AgAlO₃Zn in R3m by DFT (r2SCAN) -> calculated minimum direct band gap 1.57 eV
CsIO₃ in R3m by hybrid DFT (HSE06) -> calculated minimum direct band gap 4.56 eV, theoretical density 4.79 g/cm3, decomposition energy ΔEd (compound minus competing phases) -82 meV/atom; vs expt.: band gap = 4.2 eV (powder); CsIO3 (phase not stated): density = 4.934 g/cm³ (293 K)
CaB6 in Pm-3m by hybrid DFT (HSE06) -> calculated minimum direct band gap 0.41 eV, theoretical density 2.47 g/cm3, decomposition energy ΔEd (compound minus competing phases) -145 meV/atom; vs expt.: band gap = 1.15 eV (cubic hexaboride, single crystal, ARPES combined with RIXS and x-ray absorption), density = 2.43 g/cm³ (D2_1)
PTeCl9 in Ima2 by hybrid DFT (HSE06) -> calculated minimum direct band gap 2.91 eV
PSr in P-62m by hybrid DFT (HSE06) -> calculated minimum direct band gap 1.84 eV
CdI2-type GeI₂ by hybrid DFT (HSE06) -> calculated minimum direct band gap 2.67 eV; vs expt.: band gap = 2.59 eV (optical measurement)
MoO₁₂Y₆ in R-3 by hybrid DFT (HSE06) -> calculated minimum direct band gap 3.72 eV
CaO₂Pb in C2/c by hybrid DFT (HSE06) -> calculated minimum direct band gap 1.96 eV
AlGaN₂ in Pmc2₁ by hybrid DFT (HSE06) -> calculated minimum direct band gap 4.38 eV, theoretical density 4.76 g/cm3, decomposition energy ΔEd (compound minus competing phases) 3 meV/atom
AsMgNTh in P4/nmm by hybrid DFT (HSE06) -> calculated minimum direct band gap 1.73 eV, theoretical density 7.16 g/cm3
Pb2O(CO3) in P212121 by hybrid DFT (HSE06) -> calculated minimum direct band gap 4.56 eV, calculated Eg^SOC 4.15 eV
NaRbSe₃Ti in C2/c by hybrid DFT (HSE06) -> calculated minimum direct band gap 1.75 eV
F₂Mn₂OSe₂Sr₂ in I4/mmm by hybrid DFT (HSE06) -> calculated minimum direct band gap 3.11 eV
H₄Li₂Pd in P4₂/mnm by DFT (r2SCAN) -> calculated minimum direct band gap 2.93 eV
Cl₂Sr₂Te in P-3m1 by hybrid DFT (HSE06) -> calculated minimum direct band gap 4.19 eV
ClLaSe in Pnma by hybrid DFT (HSE06) -> calculated minimum direct band gap 2.09 eV
F₆PbPd in R-3 by DFT (r2SCAN) -> calculated minimum direct band gap 2.29 eV
IO₃Rb in R3m by hybrid DFT (HSE06) -> calculated minimum direct band gap 3.97 eV; vs expt.: optical gap = 4.0 eV (at an unstated temperature)
Ag₃KS₂ in P-3m1 by DFT (r2SCAN) -> calculated minimum direct band gap 2.38 eV
AuO₂Y in R-3m by hybrid DFT (HSE06) -> calculated minimum direct band gap 3.61 eV, calculated Eg^SOC 3.33 eV
Y2CS in R-3m by DFT (r2SCAN) -> calculated minimum direct band gap 0.37 eV
K3AlAs2O6 in P-3m1 by hybrid DFT (HSE06) -> calculated minimum direct band gap 4.93 eV
CoCsK₂O₄ in I-42m by r²SCAN+U -> calculated minimum direct band gap 1.26 eV
NaPS₂Y₂ in P-3m1 by DFT (r2SCAN) -> calculated minimum direct band gap 1.99 eV
CdGaPS in Pmn2₁ by hybrid DFT (HSE06) -> calculated minimum direct band gap 1.95 eV, theoretical density 4.48 g/cm3, decomposition energy ΔEd (compound minus competing phases) 30 meV/atom
Na₂O₃Sn₂ in Pmn2₁ by hybrid DFT (HSE06) -> calculated minimum direct band gap 2.48 eV
CLiNO in R3m by hybrid DFT (HSE06) -> calculated minimum direct band gap 6.49 eV
GeMgO₃ ilmenite by hybrid DFT (HSE06) -> calculated minimum direct band gap 6.15 eV, theoretical density 4.98 g/cm3, decomposition energy ΔEd (compound minus competing phases) 14 meV/atom; vs expt.: density = 4.97 g/cm³ (ilmenite); GeMgO3 (Pbca): optical gap = 5.68 eV (polycrystal, 295 K, diffuse reflectance)
CaO₃SrZn in Cmcm by DFT (r2SCAN) -> calculated minimum direct band gap 2.98 eV
Cl₆MgTi in R-3 by r²SCAN+rVV10 -> calculated minimum direct band gap 2.21 eV
cubic perovskite BaF₃Li by hybrid DFT (HSE06) -> calculated minimum direct band gap 8.78 eV; vs expt.: optical gap = 10.08 eV (single crystal, VUV absorption edge)
NbS2BrCl in P-1 by hybrid DFT (HSE06) -> calculated minimum direct band gap 2.43 eV